Computed values

crystal & symmetry & case & method & remark & highest-frequency Γ mode without LO–TO splitting [cm-1] & experiment \\
\hline
cubic Laves phase NbCr2 & - & - & DFT-r2SCAN & without LO-TO splitting & 409 & - \\
L12 FePd3 & - & 7.5 GPa & MEAM (force field) & without LO-TO splitting & 219 & - \\
beta-GaN & - & uniaxially strained by +2.25% along [111] & DFT-r2SCAN & without LO-TO splitting & 543 & unstrained GaN (F-43m): highest zone-centre phonon 552 cm⁻¹ \\
KNa2P & Pmmn, orthorhombic & - & DFT-HSE06 & without LO-TO splitting & 234 & - \\